Crystal & Space group & System & experiment & Method & Remark & Total magnetic moment per atom [μ_B/atom] \\
\hline
TaFeIrAl & F-43m & - & - & r2SCAN & - & 0.25 \\
Ba2 Cr1 Nb1 O6 & Fm$\bar{3}$m, no. 225 & - & - & HSE06 & not the ground state & 0.30 \\
MnPtCu2 & I4/mmm & +1.5% uniaxial strain along [110] & - & PBEsol & - & 1.01 \\
Ba2 Li1 O6 Ti1 & Fm$\bar{3}$m, no. 225 & - & - & WC & doubtful: a missing or small moment may come from starting with too little spin, or none & 0.00 \\
Cu1 Mn1 N1 Ni2 & P4/mmm, no. 123 & - & - & PBEsol+SOC & not the ground state & 0.74 \\
MnCoNi4 & Pmm2 & at 20 GPa & - & LDA & - & 0.74 \\
VMg3Se4 & P-43m & - & - & PBEsol & - & 0.38 \\
NbCoNiAl & F-43m & - & - & HSE06 & - & 0.62 \\
Cu4 In1 Nb1 & F$\bar{4}$3m, no. 216 & - & - & vdW-DF-cx & doubtful: a missing or small moment may come from starting with too little spin, or none & 0.00 \\
F6 In1 Sb1 V1 & P3, no. 143 & -1% biaxial strain parallel to (0001) & - & r2SCAN+rVV10 & - & 0.33 \\
Cd2 Mn1 Se3 & P6$_3$mc, no. 186 & - & - & PBEsol & not the ground state & 0.83 \\
Ca1 Mn2 P2 & P$\bar{3}$m1, no. 164 & uniaxial [0001] strain of -1.5% & - & HISS & - & 2.00 \\
D022 VPt$_3$ & I4/mmm, no. 139 & - & saturation moment per atom = 0.025 μB (4.2 K, high-field magnetization to 150 kOe) & r2SCAN+SOC & - & 0.27 \\
FrRuCl2F4 & P-1 & - & - & PBEsol+SOC & not the ground state & 0.37 \\
Co1 Pt3 & C2/m, no. 12 & - & Co0.25Pt0.75 (Pm-3m): saturation moment per atom = 0.61 μB & LDA & - & 0.68 \\
Au1 Pr1 Sn1 & P6$_3$mc, no. 186 & in the unit cell of PrAuGe & - & PBEsol+SOC & - & 0.68 \\
Ca2 Mn1 O3 & Immm, no. 71 & - & - & r2SCAN & - & 0.58 \\
tetracobalt nitride & Pm$\bar{3}$m, no. 221 & - & - & vdW-DF2 & - & 1.25 \\
Co4 Ni1 & I4/m, no. 87 & - & - & r2SCAN+rVV10 & - & 1.62 \\
As2 Fe3 & P$\bar{3}$m1, no. 164 & - & - & rMS-RPBEl & - & 0.19 \\
Ca2 Cl2 Mn1 O2 & I4/mmm, no. 139 & - & - & HSE06 & - & 0.71 \\
Ag1 Gd1 Te2 & P$\bar{4}$2$_1$m, no. 113 & - & - & PBEsol & - & 0.00 \\
Ca1 Cu1 F4 & P2$_1$/c, no. 14 & - & - & WC & - & 0.17 \\
Co4 Fe3 Ge1 & P4/mmm, no. 123 & at 8 gigapascals & - & r2SCAN+rVV10 & - & 1.95 \\
Co2 Sn1 Y1 & I4/mmm, no. 139 & in the unit cell of YRh$_2$Sn & - & HSE06 & - & 0.81 \\
barium hexafluoroiridate(IV) & R$\bar{3}$m, no. 166 & +0.75% biaxial strain parallel to (11$\bar{2}$0) & - & AM05+SOC & doubtful: the run may have ended in a false, metastable or unconverged electronic or spin state & 0.00 \\
Co3 Fe2 Ge1 & P$\bar{3}$m1, no. 164 & -3% [0001] uniaxial strain, lateral dimensions fixed & - & WC & - & 1.62 \\
O6 Pb1 Ru1 Sc2 & R3, no. 146 & biaxially strained by +2% in the (0001) plane, cell otherwise fixed & - & PBEsol & - & 0.20 \\
RuCo3Ni2 & P3m1 & - & - & optB88-vdW & - & 0.93 \\
Co1 Ni1 Ru1 W1 & Pmmm, no. 47 & +1% biaxial strain parallel to (001) & - & PBEsol & - & 0.16 \\
D019 Fe$_3$Ga & P6$_3$/mmc, no. 194 & - & - & r2SCAN & - & 1.85 \\
Cr2 Zr1 & Fd$\bar{3}$m, no. 227 & in the unit cell of TaCr$_2$ & - & PBEsol & - & 0.00 \\